Q: What does PBE give for Al<sub>3</sub>PAs<sub>2</sub> in P3m1, no. 156?
A: The lattice parameter a is 3.999 Å and the lattice parameter c is 19.59 Å.

Q: What does LDA give for a (110) slab of B1 scandium monosulfide (3.6 Å slab)?
A: The mean density of states in a window of roughly ±0.2 eV centred on E<sub>F</sub> is 1.056 states/eV per atom.

Task: estimate the PBEsol result for a (010) slab of CdBiS<sub>2</sub>Br in C2/m, no. 12 (8.0 Å slab).
Answer: valence band maximum below the vacuum level 6.2 eV

Task: estimate the PBE+D3(BJ) result for a neutral vacant Sb site (Va<sub>Sb</sub>) in InGa<sub>3</sub>Sb<sub>4</sub> in P-43m, no. 215 (32-atom supercell, elemental reference states) (remark: doubtful: it includes the strain energy of another functional's geometry).
Answer: defect formation enthalpy ΔH<sub>f</sub> 2.4 eV

Task: estimate the r²SCAN+rVV10 result for Co<sub>3</sub>Ag in Pm-3m, no. 221.
Answer: mean density of states in a window of roughly ±0.4 eV centred on E<sub>F</sub> 0.754 states/eV per atom, spin polarisation of the electronic states near the Fermi level -67.28 % and highest spin moment of any atom 1.955 μB

Q: What does PBE give for a neutral vacant Ti site (Va<sub>Ti</sub>) in Ti<sub>3</sub>Sn in Pm-3m, no. 221 (tin-rich, 32 atoms/cell) (remark: doubtful: it includes the strain energy of another functional's geometry)?
A: The defect formation enthalpy ΔH<sub>f</sub> is 1.0 eV.

Q: What does PET-OMAD-S (machine-learned potential) give for a neutral interstitial H atom (H<sub>i</sub>) in Cd<sub>4</sub>Zn<sub>2</sub>S<sub>5</sub>Se in P1, no. 1 (24-atom supercell, elemental reference states)?
A: The defect formation enthalpy ΔH<sub>f</sub> is 1.3 eV.

In the lab, BaSnS2 (P21/c) shows a volume of 28.57 Å³/atom (diffraction).
Q: What does r²SCAN give for BaSnS<sub>2</sub> in P2<sub>1</sub>/c, no. 14?
A: The cell volume per atom is 30 A^3/atom.